Ga (C2/c): calculated and measured properties

Band gap
- calculated, PBE: 0.00 eV
- calculated, r2SCAN: 0.00 eV
- calculated, PBEsol: 0.00 eV
- calculated, WC: 0.00 eV
- experiment: 0 eV (β, a metal, no gap)

Volume
- calculated, r2SCAN: 18.14 Å³/atom
- calculated, PBEsol: 18.18 Å³/atom
- calculated, PBE: 19.18 Å³/atom
- experiment: 18.54 Å³/atom (248 K, diffraction)

Density
- calculated, r2SCAN: 6.38 g/cm³
- calculated, PBE: 6.038 g/cm³
- experiment: 6.22 g/cm³ (β, 256.85 K, at the melting point)